Simulation summary

Q: What does r2SCAN-L give for Ca2LaTaO6 (R-3)?
A: The volume is 14.5 Å^3/atom.

Task: estimate the r²SCAN result for HfSnO4 (C2/c, #15).
Answer: volume 11.3 Å^3/atom

Q: What does GGA-PBEsol give for MgAg2SnSe4 (I-42m, #121)?
A: The volume is 26.8 Å^3/atom.

Task: estimate the PET-OMAD-S (machine-learned potential) result for PbS2 (I4/mcm) (+1.2% uniaxial strain along [100]).
Answer: volume 23.0 Å^3/atom

Q: What does PET-MAD-S 1.6 (machine-learned potential) give for Ta5NbCd3Ag (Amm2, #38)?
A: The volume is 18.6 Å^3/atom.

Q: What does TM give for CuPt (P4/nmm)?
A: The volume is 13.2 Å^3/atom.

Q: What does PET-MAD-S 1.6 (machine-learned potential) give for CaYGaSi (Amm2, #38)?
A: The volume is 23.8 Å^3/atom.

Q: What does HSE give for Ni4In5Sn3 (P-43m, #215)?
A: The volume is 19.5 Å^3/atom.

Task: estimate the r2SCAN+D3(BJ)-ATM result for Sr3As2O8 (R-3m, #166).
Answer: volume 13.8 Å^3/atom

Q: What does r2SCAN+SOC give for Nb2Ga (P-62m)?
A: The volume is 17.3 Å^3/atom.

Task: estimate the WC result for Cs2PdF3Cl (Amm2).
Answer: volume 25.7 Å^3/atom

Task: estimate the vdW-DF3-opt1 result for Ta10NbV (C2/m).
Answer: volume 17.3 Å^3/atom

Task: estimate the HSE result for silver aluminate (AgAlO2) (I-42d, #122).
Answer: volume 12.7 Å^3/atom
In the lab, AgAlO2 (P63/mmc) shows a volume of 11.09 Å³/atom (diffraction).

Q: What does MACE-MPA-0 (machine-learned potential) give for BaLaPt4 (F-43m)?
A: The volume is 21.1 Å^3/atom.

Task: estimate the HSE result for CsKPtH2 (R3m).
Answer: volume 29.4 Å^3/atom

Q: What does rVV10 give for NbReS3Se (P3m1, #156)?
A: The volume is 19.6 Å^3/atom.

Task: estimate the DFT-LDA result for In3GaAs2Sb2 (Cm, #8).
Answer: volume 29.0 Å^3/atom

Task: estimate the GGA-PBEsol result for Cs2Au2HfSe3S (P1, #1).
Answer: volume 29.0 Å^3/atom

Q: What does HSE give for TiNiCuIn (F-43m)?
A: The volume is 14.4 Å^3/atom.

Task: estimate the r2SCAN+rVV10 result for Zr3Ta2Al (Cmmm).
Answer: volume 20.0 Å^3/atom

Task: estimate the HSEsol+SOC result for W2O3 (R-3c).
Answer: volume 10.3 Å^3/atom

Q: What does HISS give for Pd2AgZn (Fm-3m, #225) (at 12 gigapascals)?
A: The volume is 14.2 Å^3/atom.

Q: What does DFT-LDA give for Ba2Sr2Zn (P4/mmm, #123)?
A: The volume is 47.3 Å^3/atom.

Q: What does TPSS give for TiTaGaAl (Pmmm, #47)?
A: The volume is 15.9 Å^3/atom.

Task: estimate the GGA-PBEsol result for LiYPtSn (F-43m, #216).
Answer: volume 18.4 Å^3/atom

Task: estimate the LAK result for magnesium oxide (MgO) (Fm-3m, #225) (-1% axial strain in the [001] direction).
Answer: volume 9.2 Å^3/atom
When unstrained MgO (Fm-3m) is measured, the volume is 9.44 Å³/atom (diffraction).

Q: What does PET-OMat-S+D3(BJ) (machine-learned potential) give for In3AlBi4 (P-43m, #215)?
A: The volume is 36.9 Å^3/atom.

Task: estimate the PET-OMat-S (machine-learned potential) result for PrNi2SiGe (Cmcm, #63) (remark: not the ground state).
Answer: volume 16.5 Å^3/atom

Task: estimate the GGA-PBEsol result for indium vanadate (InVO4) (Cmcm, #63).
Answer: volume 13.6 Å^3/atom
In experiments on it, the volume is 13.53 Å³/atom (diffraction).

Q: What does rev-vdW-DF2 give for Cd3SeTe2 (Pmm2)?
A: The volume is 33.8 Å^3/atom.

Q: What does r2SCAN+D3(BJ) give for VClBr3 (Pmn2_1, #31) (at 4 gigapascals)?
A: The volume is 25.9 Å^3/atom.

Q: What does N12 give for Sr2Ag3Al (Cm, #8)?
A: The volume is 24.8 Å^3/atom.